Task: estimate the HISS result for In7As5Sb2 (No. 119).
Answer: calculated widest gap near the Fermi level 0.431 eV and calculated gap between filled and empty levels 0.431 eV

Task: estimate the HSE03 result for zircon-type LaVO4.
Answer: calculated widest gap near the Fermi level 4.325 eV and calculated gap between filled and empty levels 4.325 eV
In experiments on LaVO4 (monoclinic monazite, P21/c), the band gap is 3.5 eV (powder).

Task: estimate the DFT (PBEsol) result for substitutional phosphorus on the sulfur site (next to 3 Bi) in ScBiS3 (No. 11) (1 in 24) (remark: doubtful).
Answer: calculated widest gap near the Fermi level 0.891 eV

Q: What does HSE06 hybrid DFT give for a neutral manganese antisite on the tellurium site (6-fold site) in BaCaMnTe3 (No. 63) (36-atom cell) (remark: not the ground state)?
A: The calculated widest gap near the Fermi level is 0.783 eV, the calculated gap between filled and empty levels is 0.663 eV, the net spin moment of the cell is 33 μB and the largest spin moment on one atom is 4.580 μB.

Task: estimate the HISS result for Sb2Se2Te (R3m).
Answer: calculated widest gap near the Fermi level 0.687 eV and calculated gap between filled and empty levels 0.687 eV

Q: What does DFT (PBEsol) give for substitutional tantalum on the germanium site in spinel Ni2GeO4 (1 in 4)?
A: The calculated widest gap near the Fermi level is 0.548 eV and the calculated gap between filled and empty levels is 0.000 eV.

Task: estimate the HSE06 hybrid DFT result for a neutral cesium vacancy in CsIrS2 (No. 194) (32-atom cell).
Answer: calculated widest gap near the Fermi level 2.257 eV and calculated gap between filled and empty levels 0.000 eV

Task: estimate the HSE06 hybrid DFT result for a neutral Cu interstitial in In5Ga3P6Sb2 (Fmm2) (32-atom cell).
Answer: calculated widest gap near the Fermi level 0.897 eV and calculated gap between filled and empty levels 0.000 eV

Task: estimate the r2SCAN+rVV10 result for Ti3SnO8 (No. 3).
Answer: calculated widest gap near the Fermi level 2.867 eV and calculated gap between filled and empty levels 2.867 eV

Task: estimate the r2SCAN-L result for Ge substituting for Sb (site 3 of 3) in Al8As5Sb3 (P1) (1 in 6).
Answer: calculated widest gap near the Fermi level 0.868 eV and calculated gap between filled and empty levels 0.000 eV

Q: What does DSH give for N substituting for O (next to 2 Te) in Rb2TeO4 (I4/mmm) (1 in 20)?
A: The calculated widest gap near the Fermi level is 4.090 eV, the calculated gap between filled and empty levels is 4.090 eV, the net spin moment of the cell is 1 μB and the largest spin moment on one atom is 0.778 μB.

Task: estimate the DSH result for substitutional barium on the cesium site in Cs2NiP2S6 (No. 14) (1 in 8) (remark: doubtful).
Answer: calculated widest gap near the Fermi level 2.487 eV

Task: estimate the DFT (PBEsol) result for SnSi5C6 (No. 146).
Answer: calculated widest gap near the Fermi level 2.224 eV and calculated gap between filled and empty levels 2.224 eV

Task: estimate the HSE06 hybrid DFT result for substitutional chlorine on the oxygen site in Sr2MnGe2OS6 (No. 113) (1 in 4) (remark: not the ground state).
Answer: calculated widest gap near the Fermi level 2.252 eV, calculated gap between filled and empty levels 0.711 eV, net spin moment of the cell 19 μB and largest spin moment on one atom 4.426 μB
In the lab, undoped Sr2MnGe2OS6 (tetragonal, P-421m) shows a band gap of 3.51 eV.

Task: estimate the AM05 result for CaAg2O4 (No. 88).
Answer: calculated widest gap near the Fermi level 1.022 eV and calculated gap between filled and empty levels 1.022 eV

Task: estimate the evGW@r2SCAN result for Cr substituting for Ge in thortveitite-type In2Ge2O7 (C2/m) (1 in 8) (remark: doubtful).
Answer: calculated widest gap near the Fermi level 2.710 eV
When undoped In2Ge2O7 (C2/m) is measured, the band gap is 4.43 eV.

Task: estimate the HSE06 hybrid DFT result for Al3NP2 (No. 156).
Answer: calculated widest gap near the Fermi level 0.966 eV and calculated gap between filled and empty levels 0.966 eV

Q: What does GW (G0W0 from HSE06) give for a neutral bromine antisite on the chlorine site in SrClBr (No. 129) (24-atom cell)?
A: The calculated widest gap near the Fermi level is 6.526 eV and the calculated gap between filled and empty levels is 6.526 eV.

Q: What does DFT (PBEsol) give for substitutional lithium on the germanium site (site 4 of 4) in SnGe2Te3 (No. 8) (1 in 12)?
A: The calculated widest gap near the Fermi level is 0.256 eV and the calculated gap between filled and empty levels is 0.000 eV.

Task: estimate the GW (G0W0 from r2SCAN) result for a neutral Li interstitial in KTaO3 (C2/m) (30-atom cell).
Answer: calculated widest gap near the Fermi level 4.390 eV and calculated gap between filled and empty levels 1.824 eV
Experiment gives undoped KTaO3 (perovskite, Pm-3m) a band gap of 3.5 eV (approximate).

Task: estimate the DFT (PBEsol) result for substitutional cadmium on the lithium site (site 1 of 2) in wurtz-kesterite Li2ZnSnS4 (1 in 8).
Answer: calculated widest gap near the Fermi level 1.807 eV and calculated gap between filled and empty levels 0.000 eV
Experimentally, undoped Li2ZnSnS4 (Pc) has a band gap of 2.87 eV (powder, diffuse reflectance).

Task: estimate the r2SCAN meta-GGA result for Rb3ScBr6 (No. 148).
Answer: calculated widest gap near the Fermi level 3.874 eV and calculated gap between filled and empty levels 3.874 eV

Q: What does vdW-DF3-opt2 give for ordered GeS0.125Se0.875 (No. 6)?
A: The calculated widest gap near the Fermi level is 0.818 eV and the calculated gap between filled and empty levels is 0.818 eV.

Task: estimate the r2SCAN meta-GGA result for a neutral Se-on-S antisite in BaAg2GeSSe3 (P1) (32-atom cell).
Answer: calculated widest gap near the Fermi level 0.612 eV and calculated gap between filled and empty levels 0.612 eV